Calculated properties

formula; symmetry; case; measured; functional; remark; volume [Å³/atom]
TaHf2VC2; Cm; -; -; PET-OMAD-S (machine-learned potential); -; 14.0
Mo2Se3Te; P3m1; +0.5% biaxial strain in the (0001) plane; -; PBE+D3(BJ); -; 20.9
MgSnTe2; P4/mmm; -; -; r2SCAN+rVV10; -; 29.1
211 MAX phase Nb2CAl; -; -; -; PBEsol; -; 14.3
AgIn; P-6m2; +1% biaxial strain in the (11-20) plane; -; PBEsol; -; 19.9
InGa3Se4; Cm; +1.6% biaxial strain in the (100) plane; -; rev-vdW-DF2; -; 26.7
Zn2Si; Fd-3m; -; -; PBEsol; -; 15.2
In4Ga3P2As5; R3m; +1.2% biaxial strain in the (0001) plane; -; PBE; -; 26.7
TaMoN2; Imm2; +1.2% uniaxial strain along [010]; -; PBEsol; -; 10.3
CoPt; Pm-3m; at 6 GPa; CoPt (P4/mmm) at ambient pressure: volume 13.34 Å³/atom (diffraction); CHGNet 0.3.0 (machine-learned potential); -; 13.1
ZrSe2; P-3m1; -4.5% uniaxial strain along [11-20]; -; GFN1-xTB (tight binding); doubtful: it relaxed to a cell whose proportions differ from the given one's by over 8%; 23.9
Ca2GaSbO6; P4/mmm; -; -; r2SCAN; -; 11.8
Fe5Co2; Fmmm; -2.4% biaxial strain in the (001) plane; -; EAM (force field); -; 11.2
HfMoN2; P-3m1; -; -; PBEsol; -; 10.7
tetragonal perovskite PbTiO3; -; +2.4% biaxial strain in the (001) plane; unstrained PbTiO3 (P4mm): volume 12.67 Å³/atom (158 K, diffraction); LDA; -; 12.2
NiCuAl; F-43m; -; -; r2SCAN; -; 14.0
YInSc5N7; Cm; -1% biaxial strain in the (001) plane; -; PET-OMAD-S (machine-learned potential); -; 11.6
Zr2CN; P-3m1; -; -; PBE; -; 12.6
Nb2Se5; I4/mmm; at 2 GPa; -; GFN1-xTB (tight binding); doubtful: it relaxed to a cell whose proportions differ from the given one's by over 8%; 35.9
Mg2BiNbN4; I-4m2; -; -; PET-OMat-S (machine-learned potential); -; 12.4
MoFeGa2Ge2; P-4m2; +0.8% uniaxial strain along [100]; -; LDA; -; 15.2
Mg3ZnO4; P-43m; -; -; PBE+D3(BJ); -; 12.2
AgInSnO4; Pmc21; -; -; MACE-MPA-0 (machine-learned potential); -; 13.6
Ti3SiO8; R-3; -; -; LDA; -; 8.8
Hg5S3Se2; I-4m2; -; -; r2SCAN; -; 27.4
Ni2Ga3; P-3m1; -; volume 13.89 Å³/atom (diffraction); PBE; -; 14.2
AlB3N2P2; R3m; -; -; PET-OMat-S (machine-learned potential); -; 10.1
Ga3As2Sb; I-4m2; -; -; AM05; -; 24.7
Pt2CoIrSi4; Pm; -; -; PET-OMat-S (machine-learned potential); -; 14.3
B2 LiMg; Pm-3m; -; -; AM05; -; 20.0
2H-WSe2; -; -1.5% uniaxial strain along [0001]; unstrained WSe2 (P63/mmc): volume 20.26 Å³/atom (diffraction); LDA; -; 19.3
KPd2O3; R-3m; +1% biaxial strain in the (0001) plane; unstrained KPd2O3 (R-3m): volume 16.66 Å³/atom (293 K, diffraction); PET-OMat-S (machine-learned potential); -; 17.6